Computed values

Calculations on tetragonal cerium oxide (CeO2) (space group I41/amd) with PBEsol yield a shear modulus (Hill average) of 19.50 GPa, a Young's modulus (Hill average) of 55.70 GPa and an energy relative to the fluorite structure of 226.8 meV/atom. When CeO2 (cubic fluorite, Fm-3m) is measured, the shear modulus is 82.7 GPa (ceramic, ultrasonic shear sound speed and XRD density). When CeO2 (fluorite, Fm-3m) is measured, the Young's modulus is 249 GPa (polycrystal, 298 K).
Calculations on MgCdTe2 (space group P3m1) with PBEsol yield a shear modulus (Hill average) of 11.79 GPa, a Young's modulus (Hill average) of 32.22 GPa, an elastic constant C11 of 57.41 GPa, an elastic constant C12 of 34.68 GPa and an elastic constant C13 of 28.75 GPa.